We ran r2SCAN+rVV10 on SnIn4Se8 (R3m) and found that its ab-plane hole mass is 1.2 m₀ and its m*h,∥c is 1.4 m₀. When NbCa5N5 (Pbcm) is calculated with r2SCAN, the m*h,∥c is 2.6 m₀, the effective hole mass parallel to b is 6.4 m₀ and the hole effective mass along a is 13 m₀. When SnCoCu2S4 (I-42m) is calculated with r2SCAN, the ab-plane hole mass is 1.1 m₀ and the m*h,∥c is 1.0 m₀. Experimentally, it has a hole mass of 0.47 m_e (polycrystal, 1.7e+18 carriers per cm³, 298 K, density-of-states mass from Seebeck and Hall data). We ran r2SCAN+rVV10 on AgRbSeCl6 (P312) and found that its ab-plane hole mass is 11 m₀ and its m*h,∥c is 30 m₀. We ran r2SCAN+rVV10 on HgInS (C2/m) and found that its hole eff. mass (4° from a) is 0.17 m₀, its hole mass 4° off the ab-plane normal is 0.30 m₀ and its effective hole mass parallel to b is 0.65 m₀. When C7H6CoN4 (C2/c) is calculated with r2SCAN+rVV10, the hole effective mass along a is 3.1 m₀ and the effective hole mass parallel to b is 13 m₀. When MnBiLiBr6 (P-31c) is calculated with r2SCAN+U+rVV10, the ab-plane hole mass is 4.4 m₀ and the m*h,∥c is 3.1 m₀. We ran r2SCAN on Ba2As3O6Br (P21/m) and found that its hole effective mass at 16° from the c axis is 1.2 m₀, its hole mass 16° off the bc-plane normal is 4.0 m₀ and its effective hole mass parallel to b is 11 m₀.